ZrO2 (P42/nmc), (100) surface, 5.4 Å film | GGA-PBEsol | mean distance to the nearest neighbour 2.065 Å | distance between the film's outermost nuclei 3.808 Å | shortest distance between two atoms 2.041 Å
SrLaCuO$_4$ (I4mm) | r²SCAN | calculated band gap 0.00 eV
BaSrGa3Al (P3m1), (11-20) surface, 4.4 Å film | GGA-PBEsol (remark: doubtful) | density of states within about 0.2 eV of the Fermi level 0.554 states/eV per atom
BaTiO$_3$ (Pmm2), neutral Ti vacancy (VTi), referenced to the elemental phases, 30 atoms per supercell, biaxial ε$_∥$ = +1.5% in (100) | PET-OMat-S (machine-learned potential) | formation energy 13.74 eV
SrCu$_2$O$_3$ (Cmmm) | r²SCAN | density of states within about 0.2 eV of the Fermi level 0.297 states/eV per atom
ordered Sc$_{0.8}$Al$_{0.2}$N (010) surface (Immm), 6.7 Å thick film | HSE03 | calculated smallest direct gap 1.337 eV
CdCuSeSO8 (Cm, No. 8) | MACE-MPA-0 (machine-learned potential) (remark: doubtful: the cell and its end members may not have kept one structure) | energy of mixing from Cd2SeSO8 and Cu2SeSO8 in the Amm2 structure 2.036 meV/atom
Au$_3$Ag (C2/m), neutral O interstitial defect ($\mathrm{O_{i}}$), cell size N$_{atoms}$ = 36 | GGA-PBEsol | largest shift of a host atom 0.256 Å
cristobalite-type GeO$_2$ (001) surface (P4$_1$2$_1$2), 12.6 Å thick film | SevenNet-0 (machine-learned potential) | surface energy 1.35 J/m2
ReSTe (F$\bar{4}$3m) | SevenNet-0+D3(BJ) (machine-learned potential) | volume 21.2 Å³/atom [expt.: volume = 21.11 Å³/atom (296 K, diffraction)]
ZrS$_2$ (001) surface (P2$_1$/c), 9.3 Å thick film | GGA-PBEsol | mean distance to the nearest neighbour 2.451 Å | distance between the film's outermost nuclei 8.719 Å | shortest distance between two atoms 2.355 Å
SrSnP (P4/nmm), (100) surface, 10.8 Å film | GGA-PBEsol (remark: doubtful: the k-mesh, or the interpolation on it, may be too coarse) | density of states within about 0.2 eV of the Fermi level 0.359 states/eV per atom
Cs$_2$PbSnCl$_6$ (Fm$\bar{3}$m) | GGA-PBEsol | hole mass (harmonic mean over directions) 0.113 m_e
Co$_4$AlFe$_3$ (Im$\bar{3}$m) | EAM (force field) | shear modulus (Hill average) 67.26 GPa | Young's modulus (Hill average) 178.1 GPa | energy of mixing from CoFe and CoAl in the Pm-3m structure -64.09 meV/atom
TaWMo (010) surface (Fmm2), 9.2 Å thick film | GGA-PBE | work function 4.64 eV
In$_2$Te$_5$ (I4/m) | vdW-DF-C09 | volume 33.6 Å³/atom [expt.: In2Te5 (C2/c): volume = 35.19 Å³/atom (diffraction)]